Computed values

C4H8N10S8 (P-1) was studied in r²SCAN+D3(BJ), where its volume per atom equals 13.5 A^3/atom.
Within r²SCAN, Ta2VPd9 (P4/mmm) is found to have a volume per atom of 15.2 A^3/atom.
Sc2FeGa4Ge2 (I4/mmm) was studied in r²SCAN, where its volume per atom equals 17.0 A^3/atom.
Mo3Co2Cu3 (P-62m) was studied in MACE-MPA-0 (machine-learned potential), where its volume per atom equals 13.2 A^3/atom.
Within SevenNet-0 (machine-learned potential), LaSiO (R-3m) is found to have a volume per atom of 20.4 A^3/atom.
Experiment gives Y3Si5N9O (Pbcm) a volume of 11.82 Å³/atom (150 K, diffraction). Within r²SCAN, Y3Si5N9O (Pbcm) is found to have a volume per atom of 11.9 A^3/atom.
Hf6SnBi2 (P-62m) was studied in PET-OMat-S (machine-learned potential), where its volume per atom equals 23.2 A^3/atom.
Within PET-OMat-S (machine-learned potential), GaAlBSb3 (Cm) (P1 order with 57% unlike pairs) is found to have a volume per atom of 25.8 A^3/atom.
In the lab, unstrained C24H20Si (P-421c) shows a volume of 10.29 Å³/atom (293 K, diffraction). Within HSE06+D3, C24H20Si (P-421c) (+0.5% (110) biaxial strain) is found to have a volume per atom of 9.8 A^3/atom.
TiW7 (P4/mmm) was studied in SevenNet-l3i5 (machine-learned potential), where its volume per atom equals 16.2 A^3/atom.
Rh2Al3 (P-3m1) was studied in LAK, where its volume per atom equals 15.7 A^3/atom.
Within rVV10, NiTa2Cl12 (P-1) is found to have a volume per atom of 23.7 A^3/atom.
Mo3Sb7 (Im-3m) (uniaxial [001] strain of -1%) was studied in GGA-PBEsol, where its volume per atom equals 21.6 A^3/atom.
Within GGA-PBEsol, CaGaSn4 (Immm) is found to have a volume per atom of 25.6 A^3/atom.
BaBiF6 (R-3m) (at p = 4 GPa) was studied in GGA-PBEsol, where its volume per atom equals 15.1 A^3/atom.
Co7In (Fm-3m) was studied in MACE-MPA-0 (machine-learned potential), where its volume per atom equals 12.2 A^3/atom.